| compound | space group | system | theory | remark | result | measured |
|---|---|---|---|---|---|---|
| Ba2LaRuO6 | R-3 | +2% uniaxial strain along [0001] | PBEsol+DMFT | not the ground state | calculated band gap 1.13 eV | - |
| SrCd2Ga2 | I4/mmm | - | LDA | - | formation energy -0.43 eV/atom | - |
| tetragonal ScAgOSe | P4/nmm | - | GGA-PBEsol | doubtful: the cell is unstable against strain in DFT | elastic constant C11 106.6 GPa; elastic constant C12 156.9 GPa; elastic constant C13 54.58 GPa; elastic constant C33 137.2 GPa; elastic constant C44 14.28 GPa | - |
| tetragonal InAlSb2 | P-4m2 | +0.8% equibiaxial strain in (001) | HSE | - | strain normal to the (001) plane -0.796 % | - |
| hexagonal SrAu3Ga2 | P6/mmm | - | GGA-PBEsol | - | volume 20.2 Å³/atom | - |
| rock-salt SrO | - | uniaxial strain ε = -2.4% along [111] | r²SCAN | without LO-TO splitting | highest zone-center phonon frequency 222 cm-1 | unstrained SrO (Fm-3m): highest zone-centre phonon 224.2 cm⁻¹ (TO mode) |
| orthorhombic VWP2 | Pmc2_1 | - | HSE | - | volume 13.7 Å³/atom | - |
| rhombohedral PtTe | R3m | - | HISS | - | calculated band gap 0.00 eV | PtTe (orthorhombic): band gap 0 eV (a metal, no gap) |